Bi4Te3 (R-3m, no. 166) / MACE-MPA-0+D3(BJ) (machine-learned potential) (remark: without LO-TO splitting) / highest optical phonon frequency at Γ: 148 1/cm
RuCu8 (I4/mmm, no. 139) / GFN1-xTB (tight binding) (remark: without LO-TO splitting) / highest optical phonon frequency at Γ: 146 1/cm
silicon disulfide (SiS2) (Pna21, no. 33) / HSE06 (remark: without LO-TO splitting) / highest optical phonon frequency at Γ: 582 1/cm; vs measured: SiS2 (bulk chain structure of edge-sharing tetrahedra, Ibam): highest zone-centre phonon = 630 cm⁻¹ (Raman)
Cd3ZnTe4 (Amm2, no. 38), uniaxially strained by -3% along [100] / r2SCAN (remark: without LO-TO splitting) / highest optical phonon frequency at Γ: 162 1/cm
As2SSe2 (R-3m, no. 166), ε_biax = +3% in the (0001) plane / vdW-DF-cx (remark: without LO-TO splitting) / highest optical phonon frequency at Γ: 243 1/cm
Cd3Hg2Se5 (R3m, no. 160) / PET-OMAD-S (machine-learned potential) (remark: without LO-TO splitting) / highest optical phonon frequency at Γ: 191 1/cm
W2PtPd3 (Pmm2, no. 25) / PET-MAD-S 1.6 (machine-learned potential) (remark: without LO-TO splitting) / highest optical phonon frequency at Γ: 222 1/cm
Pb2CdS2Se (P-3m1, no. 164), at 1 GPa / r2SCAN (remark: without LO-TO splitting) / highest optical phonon frequency at Γ: 250 1/cm
Al3P2As (P3m1), +0.75% uniaxial strain along [1-100] / PBEsol (remark: without LO-TO splitting) / highest optical phonon frequency at Γ: 433 1/cm
SrZn2Y (Fm-3m, no. 225) / LDA (remark: without LO-TO splitting) / highest optical phonon frequency at Γ: 152 1/cm
W2MoRu (Fm-3m, no. 225), lattice fixed to that of Nb2MoRu / vdW-DF-C09 (remark: without LO-TO splitting) / highest optical phonon frequency at Γ: 205 1/cm
AlInAsBi (Pmm2, no. 25), lattice fixed to that of AlInSbBi / r2SCAN (remark: without LO-TO splitting) / highest optical phonon frequency at Γ: 279 1/cm
PbMg2SeTe2 (Cm, no. 8) / MACE-MPA-0 (machine-learned potential) (remark: without LO-TO splitting) / highest optical phonon frequency at Γ: 261 1/cm
In2Al2NSb3 (P-4m2, no. 115) / PBEsol (remark: without LO-TO splitting) / highest optical phonon frequency at Γ: 342 1/cm
chalcopyrite zinc tin nitride, ε_biax = -1% in the (001) plane / PBEsol (remark: without LO-TO splitting) / highest optical phonon frequency at Γ: 648 1/cm
Na2SrSnTe4 (I-42m, no. 121) / PET-MAD-S 1.6 (machine-learned potential) (remark: without LO-TO splitting) / highest optical phonon frequency at Γ: 183 1/cm